Simulation summary

According to r²SCAN+rVV10, La2O3Te (Cmm2) has a magnetic moment per atom of 0.0 μ_B/atom. At the r²SCAN+rVV10 level, monoclinic BrLaP (C2/m, No. 12) shows an atomic volume of 29 Å3/atom. At the GGA-PBE level, BeP2N4 (Fd-3m) shows a theoretical density of 3.90 g/cm³, a ΔE vs. competing phases of 215 meV/atom and a cohesive energy of 4.99 eV per atom. At the GGA-PBE level, BaF2 (P21/m) shows an atomic volume of 19 Å3/atom. As measured, BaF2 (Fm-3m) has a volume of 19.86 Å³/atom (diffraction). According to r²SCAN, monoclinic IrRuSiTa (C2/m, No. 12) has a theoretical density of 14.35 g/cm³, a ΔE vs. competing phases of 72 meV/atom, a cohesive energy of 7.15 eV per atom and a DOS at the Fermi level of 0.40 per eV per atom. At the HSE level, orthorhombic AgCs$_3$Si$_5$ (Imm2, No. 44) shows a calculated E$_g$ (direct) of 1.39 eV. At the r²SCAN level, monoclinic Ba$_2$S$_3$Zn (C2/m, No. 12) shows an atomic volume of 28 Å3/atom. In experiments on Ba2S3Zn (Pnma), the volume is 26.74 Å³/atom (diffraction). At the HSE level, monoclinic Cs$_2$GaH$_4$I (P2$_1$/m, No. 11) shows a calculated E$_g$ (direct) of 5.21 eV. At the r²SCAN+rVV10 level, Pb29O50 (Pm) (no spin) shows an atomic volume of 17 Å3/atom. At the r²SCAN level, tetragonal As$_4$Fe$_4$Li$_5$ (P4mm, No. 99) shows a formation enthalpy of -0.4 eV per atom. At the r²SCAN+rVV10 level, monoclinic AgBr$_3$Hg (Cc, No. 9) shows a formation enthalpy of -0.5 eV per atom. At the r²SCAN level, tetragonal Be$_2$Fe$_5$P (I4/mmm, No. 139) shows an atomic volume of 10 Å3/atom. According to r²SCAN+rVV10, trigonal AsBa$_2$ (P$\bar{3}$m1, No. 164) has a formation enthalpy of -1.1 eV per atom. According to r²SCAN+U, monoclinic strontium cobalt tungstate (C2/m, No. 12) has a band-edge d-orbital character (lesser of donor at the valence edge and acceptor at the conduction edge) of 43 %. At the r²SCAN+rVV10 with independent particles and HSE06's gap, at long wavelengths level, monoclinic B$_2$CsO$_6$Ta (Cc, No. 9) (gap: HSE06, wavelength: 589, thickness: 500) shows a n(0) (IPA) of 1.78 and a static birefringence Δn (IPA) of 0.027. At the r²SCAN level, PbAuF8 (P-1) shows a magnetic moment per atom of 0.0 μ_B/atom.